MACE-MPA-0 (machine-learned potential) gives Au₃Mn₂ in I4/mmm a formation energy of -0.09 eV/atom. As measured, PbSe0.5Te0.5 (alloy, Fm-3m) has a band gap of 0.3 eV (300 K, optical gap). rev-vdW-DF2 predicts that ordered PbSe₀.₅Te₀.₅ in Cm has a calculated band gap of 0.39 eV. PBEsol gives Nb₅Ti₂ in C2/m (on the lattice of Ti2Mo5) a density of states within about 0.2 eV of the Fermi level of 1.512 states/eV per atom. MS0 predicts that Al₂InVSr₂S₈ in P4̄2m (remark: doubtful: it includes the strain energy of another functional's geometry) has a formation energy of -1.47 eV/atom.